Calculated properties

r²SCAN predicts that La2OSeF2 (R-3m) has a lattice parameter along the a axis of 4.149 Å, a lattice constant c of 44.59 Å, a mass per unit volume of 6.158 g cm⁻³, a mean distance to the closest neighbouring atom of 2.521 Å, a d_min(F–first shell) of 2.403 Å and a longest F–neighbour distance in the first coordination sphere of 2.730 Å. As measured, it has a = 4.181, c = 44.782 Å (single crystal, single-crystal X-ray diffraction).
rev-vdW-DF2 predicts that rhombohedral Sn₂SBr₂ (R3̄m, No. 166) has a C13 of 14.98 GPa, a C33 of 28.58 GPa, a C44 of 10.66 GPa and a ν_VRH of 0.284.
MS0 gives Ti8Ir (I4/mmm) (at 8 GPa) an electronic density of states near the Fermi level (within about 0.2 eV) of 1.580 states/eV per atom.
MACE-MPA-0 (machine-learned potential) predicts that monoclinic Cd₃MgS₄ (P2₁/m, No. 11) has an E_form of -0.73 eV per atom.
GGA-PBEsol predicts that trigonal Ti₂TaPb₃O₉ (P3̄m1, No. 164) has a volume of 12.4 Å3/atom.
MACE-MPA-0 (machine-learned potential) predicts that tetragonal Al₄NiCoRu₂ (P4mm, No. 99) has a volume of 12.8 Å3/atom.
r2SCAN+D3(BJ) predicts that orthorhombic C₄H₁₂Si (Pnma, No. 62) has a lattice parameter along the a axis of 12.74 Å, a lattice parameter b of 7.962 Å, a lattice constant c of 6.158 Å, a mass per unit volume of 0.938 g cm⁻³ and a mean distance to the closest neighbouring atom of 1.137 Å. Experiment gives it a = 13.131, b = 8.198, c = 6.329 Å (single crystal, 100 K, single-crystal X-ray diffraction, on the paper's own axes).
r²SCAN gives PdFe2Te4 (C2/m) a calculated band gap Eg of 0.00 eV.
HSE predicts that triclinic Sn₂Te₃ (P1, No. 1) ((001) plane strained biaxially by +1%, remaining dimensions unchanged) has a calculated band gap Eg of 0.68 eV.
HSE predicts that tetragonal Cu₄AgBa₂Sb₃ (P4̄m2, No. 115) has a calculated band gap Eg of 0.00 eV.
r²SCAN gives cubic In₃MnSr (Pm3̄m, No. 221) (under uniaxial strain of -1% in the [001] direction) a volume of 27.1 Å3/atom.
r2SCAN+rVV10+SOC gives tetragonal GaSnMo₆ (P4/mmm, No. 123) an electronic density of states near the Fermi level (within about 0.2 eV) of 0.806 states/eV per atom.
optB88-vdW predicts that monoclinic C₇H₇NO₂S₄ (P2₁/c, No. 14) (2 GPa) has a calculated band gap Eg of 1.24 eV.
LDA gives trigonal Pt₂WS₄Se₂ (P3m1, No. 156) (remark: doubtful: it includes the strain energy of another functional's geometry) an E_form of -0.44 eV per atom.
PET-OMat-S (machine-learned potential) gives monoclinic SnSi₃C₂Ge₂ (Cm, No. 8) (3 GPa) a volume of 16.0 Å3/atom.
MACE-MPA-0 (machine-learned potential) predicts that cubic UGe₃ (Pm3̄m, No. 221) has a volume of 19.0 Å3/atom. As measured, it has a volume of 18.60 Å³/atom (diffraction).